DFT results

CeNiAl in P-62m was studied in r2SCAN, where its mean interband ε2 from 800 to 2500 nm equals 44.

CsV2AsO8 in P-3 was studied in r2SCAN, where its field gradient Vzz (Cs) equals 3.68 ×10²¹ V/m², its field gradient's asymmetry (Cs) equals 0.00, its quadrupole coupling size (Cs) equals 0.306 MHz, its highest NQR line (Cs) equals 0.065 MHz, its field gradient Vzz (V) equals -1.65 ×10²¹ V/m² and its field gradient's asymmetry (V) equals 0.00.

In the lab, YbMo6S8 (R-3) shows a volume of 18.36 Å³/atom (diffraction). Within r2SCAN, Chevrel-phase YbMo6S8 is found to have a volume of 18.4 Å³/atom.

Within r2SCAN+rVV10, La6ScSe8 in Fm-3m is found to have a formation energy of -2.22 eV/atom.